DFT results

trigonal NiCo2Si6 in P-3m1, No. 164, (11-20) facet, 3.8 Å thick film by LDA (remark: doubtful: it includes the strain energy of another functional's geometry) → surface energy 1.94 J/m2
monoclinic GaAlLu2O6 in Cm, No. 8 by PBE (remark: doubtful: it includes the strain energy of another functional's geometry) → formation enthalpy -2.79 eV/atom
monoclinic Cr2Ti3N5 in C2/m, No. 12, (100) facet, 17.0 Å thick film by PBEsol → surface energy 2.69 J/m2
monoclinic CuTe2Br in P2_1/c, No. 14, (010) facet, 12.0 Å thick film by BLYP+D3(BJ) → E_vac − E_VBM 5.19 eV
PdTiMoSe6 in Cm, sheet, 1 layer by PBE+D3(BJ) → average nearest-neighbor distance 2.512 Å, separation of the outermost nuclei along the surface normal 3.924 Å, cell parameter a 3.244 Å, b-axis length 18.51 Å
hexagonal CrSi2, neutral Cr vacancy, 27-atom simulation cell by PBE → average outward relaxation of the first-neighbor shell around the defect -0.033 Å, greatest distance moved by any host atom 0.081 Å
Zn2SiGeAs4 in I-4 by PBE → mass density 4.825 g cm⁻³, average nearest-neighbor distance 2.428 Å, cell parameter a 5.711 Å, c lattice constant 11.21 Å, mean Ge–neighbor distance (4 nearest neighbors) 2.478 Å, mean Si–neighbor distance (4 nearest neighbors) 2.398 Å
orthorhombic tridymite (SiO2) in C222_1, No. 20, (110) facet, 13.2 Å thick film by WC → E_vac − E_VBM 6.53 eV; vs measured: SiO2 (amorphous): ionisation energy 9.4 eV
hexagonal InScO3 in P6_3/mmc, No. 194, neutral O vacancy (3-fold site), 30-atom simulation cell by B3LYP → theoretical maximum gap around the Fermi energy 2.138 eV, theoretical HOMO-LUMO gap 1.440 eV
In2ScGaZn2O8 in Pm by LDA → effective mass of electrons 0.24 m_0
Mg3Cd in P63/mmc, (0001) surface, 7.6 Å film by PET-OMat-S (machine-learned potential) → surface energy 0.53 J/m2
cubic ordered Hf0.75Zr0.25C in Pm-3m, No. 221 by PBEsol → cell volume per atom 12.3 Å3/atom
trigonal Al3As2Sb in P3m1, No. 156, (11-20) facet, 4.1 Å thick film by PBEsol → E_vac − E_VBM 5.48 eV
orthorhombic RbTl5Cl5Br in Pmmm, No. 47, neutral Cl vacancy (site 1 of 3), 24-atom simulation cell by LDA (remark: doubtful) → theoretical maximum gap around the Fermi energy 1.568 eV, theoretical HOMO-LUMO gap 0.000 eV
orthorhombic ordered W0.5Mo0.5Se2 in Pmmn, No. 59, two-dimensional crystal, 2-layer by r2SCAN+D3(BJ) → E_vac − E_VBM 5.25 eV
rhombohedral AlGaO3 in R32, No. 155 by PBEsol → theoretical band gap 4.01 eV; vs measured: AlGaO3 (alloy, R-3c): band gap 6.45 eV (film, XPS energy-loss onset)
orthorhombic ordered TaAs0.5P0.5 in Imm2, No. 44, (010) facet, 5.1 Å thick film by PBE → average nearest-neighbor distance 2.504 Å, separation of the film's two opposite outermost atomic planes 3.685 Å, minimum interatomic distance 2.443 Å
β-Sn3N4, (0001) facet, 3.4 Å thick film by r2SCAN → average nearest-neighbor distance 2.013 Å, separation of the film's two opposite outermost atomic planes 3.033 Å, minimum interatomic distance 1.999 Å
GaScPN in I-4m2 by WC (remark: doubtful: it includes the strain energy of another functional's geometry) → excess enthalpy over a mechanical mixture of P4/mmm GaScN2 and P4/mmm GaScP2 202.8 meV atom⁻¹
ordered MgBr0.5Cl1.5, two-dimensional crystal by WC (remark: doubtful: it includes the strain energy of another functional's geometry) → mixing enthalpy ΔH_mix with respect to MgCl2 and MgBr2 in the same 2D structure 9.766 meV atom⁻¹
antifluorite Na2S in Fm-3m, (111) surface, 7.5 Å film by PBE+D3 (remark: doubtful: it includes the strain energy of another functional's geometry) → surface energy 0.45 J/m2
hexagonal ZnCo in P6_3/mmc, No. 194, (10-10) facet, 4.5 Å thick film by PET-OMat-S (machine-learned potential) → surface energy 1.12 J/m2
orthorhombic Ge5Si in Imm2, No. 44, (100) facet, H-terminated 6.1 Å slab by r2SCAN → E_vac − E_VBM 4.84 eV
rhombohedral Pb2PF in R-3m, No. 166, S incorporated on the P sublattice, 12.5% S-doped by PBEsol (remark: doubtful) → average DOS within approximately ±0.4 eV of the Fermi level 0.141 states/eV per atom
rhombohedral Al4GaAs3Sb2 in R3m, No. 160 by r2SCAN → effective mass of electrons 0.10 m_0
SnPtS4 in C2/m, sheet, 3 layers by MS2 → conduction band minimum below the vacuum level 5.00 eV
Pt2Si in I4/mmm by PET-OMAD-S (machine-learned potential) (remark: doubtful) → bulk elastic modulus 222 GPa
HfSe2, sheet by r2SCAN → E_vac − E_VBM 6.66 eV
monoclinic Pt3TeSSe4 in Cm, No. 8, (010) facet, 7.6 Å thick film by r2SCAN (remark: doubtful: it includes the strain energy of another functional's geometry) → surface energy 0.99 J/m2
rhombohedral AlGaNAs in R3m, No. 160 by LDA (remark: doubtful: it includes the strain energy of another functional's geometry) → formation enthalpy -0.44 eV/atom
monoclinic ordered In0.75Ga0.25Se in P2_1/m, No. 11, two-dimensional crystal, 2-layer by PBE+D3(BJ) → cleavage energy 0.29 J/m2
trigonal Bi3Ga2In in P3m1, No. 156 by WC → average DOS within approximately ±0.4 eV of the Fermi level 0.167 states/eV per atom